Au1 Rh2 Zn3 (space group Cmmm); r²SCAN; density: 11.89 g/cm³; average nearest-neighbor distance: 2.589 Å; lattice parameter a: 4.201 Å; b lattice parameter: 12.63 Å; unit cell dimension c: 3.154 Å; mean bond length between the Au site and its 14 nearest neighbours: 2.816 Å
Al5 As5 Ga2 Sb2 (space group R3m); PET-OMat-S (machine-learned potential); Hill-averaged shear modulus G$_H$: 36.06 GPa; modulus of elasticity (Hill average): 90.06 GPa; elastic constant C$_{11}$: 113.5 GPa; elastic constant C$_{12}$: 36.49 GPa; elastic constant C$_{13}$: 28.64 GPa; elastic constant C$_{33}$: 122.9 GPa
cubic KTaO$_3$; HSE06; theoretical minimum direct band gap: 4.160 eV; vs measured: smallest direct gap 4.15 eV (295 K, spectroscopic ellipsometry)
As1 Cu1 Sn1 Te1 (space group R3m); PET-OMAD-S (machine-learned potential); bulk elastic modulus: 56 GPa
P4 Sn3 (space group P$\bar{4}$3m); evGW0@r2SCAN; theoretical bandgap energy: 1.54 eV
CsKS (space group P42/mmc), on the lattice of CsRbS; M08-SO; theoretical bandgap energy: 3.58 eV
ordered Hf$_{0.5}$Zr$_{0.5}$RuSb (space group P$\bar{4}$m2); HSEsol; elastic constant C$_{33}$: 256.6 GPa; elastic constant C$_{44}$: 41.32 GPa; Poisson's ratio ν$_H$ in the Hill approximation: 0.377; longitudinal wave velocity of the polycrystalline aggregate: 4.781 km/s; shear sound speed (polycrystalline): 2.125 km/s; Debye temperature from elastic constants: 262.4 K
ordered Mg$_{0.25}$Zn$_{0.75}$S$_{0.5}$Se$_{0.5}$ (space group Amm2); HSE06; ΔH$_f$: -1.03 eV per atom
Al1 Ni1 Pt1 Ti1 (space group F$\bar{4}$3m); PBEsol+DMFT; largest long-lived d-shell local moment in the paramagnetic state: 0.151 μ_B; maximum instantaneous local moment of a d shell: 1.574 μ_B; mass enhancement m*/m: 1.303
Na1 O4 P1 Pt1 (space group I4/mcm); r²SCAN; V/N: 14.5 Å³ per atom
Co2 P2 Y1 (space group I4/mmm), -2.4% biaxial strain in the (100) plane; HSE06; min. optical phonon freq. at Γ (imag. as negative): 181.8 cm-1
Cs3 Nb1 Se3 Te1 (space group R3m); vdW-DF3-opt2; V/N: 39.8 Å³ per atom
Hf2NbSe2Te4 (space group P3m1); v2-sregTM; density of states within about 0.2 eV of the Fermi energy: 0.398 states/eV per atom
ordered Cd$_{0.5}$Mg$_{0.5}$S$_{0.5}$Se$_{0.5}$ (space group R3m); MACE-MPA-0 (machine-learned potential); ΔH$_f$: -0.98 eV per atom
In1 Sc2 Zr1 (space group Pmm2); GGA-PBEsol; ΔH$_f$: -0.24 eV per atom
Ag2 Ge1 Hg1 S3 Te1 (space group Cm), -1.5% biaxial strain in the (001) plane; HSE06; theoretical minimum direct band gap: 0.980 eV; elastic strain energy: 2.029 meV per atom; average in-plane stress (tensile positive): -0.811 GPa
Ni3 Y1 Zn2 (space group P6/mmm); LDA; ΔH$_f$: -0.42 eV per atom
I1 La1 Na2 O6 (space group R$\bar{3}$), -1% biaxial strain in the (11-20) plane; r²SCAN; min. optical phonon freq. at Γ (imag. as negative): 115.5 cm-1; average electronic part of the relative permittivity: 3.395; zero-frequency electronic refractive index (directional average): 1.843
Bi1 Ca1 Na1 (space group F$\bar{4}$3m); r²SCAN; harmonic average of the effective mass of holes over crystal directions: 1.587 m_0
YZn6Sb (space group P4/mmm); HSE06; ΔH$_f$: -0.01 eV per atom
As1 Ba2 La1 O6 (space group C2/m); HSE06; theoretical bandgap energy: 5.65 eV
Al1 Pt3 (space group P$\bar{6}$m2), on the lattice of Au3Al; LDA (remark: doubtful); mean magnitude of the group velocity on the Fermi surface: 5.488 10⁵ m/s
W2RuAl (space group I4/mmm); GGA-PBEsol (remark: doubtful: the cell is unstable against strain in DFT); elastic constant C$_{11}$: 228.2 GPa; elastic constant C$_{12}$: 396.9 GPa; elastic constant C$_{13}$: 178.7 GPa; elastic constant C$_{33}$: 387.0 GPa; elastic constant C$_{44}$: 116.3 GPa
Pt2 S1 Se5 Ta1 (space group P3m1), +1.6% biaxial strain in the (0001) plane; TM; theoretical bandgap energy: 0.00 eV